Simulation summary

1. GeSbSe (space group C2/m): r2SCAN+rVV10 theoretical least direct gap 0.80 eV
2. LiLaO$_{2}$ (space group P2$_{1}$/c): a fit to the RPA's screening (on r2SCAN's bands) inverse range of the screening 1.39 Å⁻¹
3. Ba$_{3}$Ag$_{4}$Cd$_{4}$ (space group Immm), neutral Ba monovacancy, barium chemical potential at its upper limit: DFT-r2SCAN formation energy 2.00 eV
4. Th$_{2}$Pd (space group I4/mcm): r2SCAN+rVV10 volume 26.2 Å³ per atom [measured: volume 26.55 Å³/atom (diffraction)]
5. AgAuTe$_{4}$ (space group P2/c): r2SCAN+rVV10 shear modulus 21 GPa, Young's modulus 52 GPa
6. ordered Mg$_{0.25}$Zn$_{0.75}$S (331) (space group P$\bar{4}$3m): r2SCAN+rVV10 (remark: may be polar) surface energy 0.90 J/m²
7. Ca$_{5}$Ac$_{2}$ (107) (space group I4/mmm): DFT-r2SCAN surface energy 0.55 J/m²
8. yttrium tetraboride (221) (space group P4/mbm): r2SCAN+rVV10 work function 4.06 eV [measured: YB4 (phase not stated): work function 3.2 eV (1530 to 1890 K, Richardson value, powder cathode on Ta after conditioning, thermionic emission)]
9. fluorite-type strontium dichloride: DFT-r2SCAN net magnetic moment 0.00 μB per atom
10. Cu$_{6}$TiVSe$_{8}$ (100) (space group F$\bar{4}$3m): DFT-r2SCAN work function 4.96 eV
11. ordered CdSn$_{0.5}$Si$_{0.5}$P$_{2}$ (space group I$\bar{4}$), Mn on the Sn site: r2SCAN, against HSE06's band edges defect's donor level, below the conduction-band bottom 1.59 eV, defect's acceptor level, above the valence-band top 0.73 eV, defect's deepest level, from the nearer band edge 0.97 eV
12. ordered Hf$_{0.25}$Zr$_{0.75}$ (10$\bar{1}$3) (space group P6$_{3}$/mmc): DFT-r2SCAN work function 3.73 eV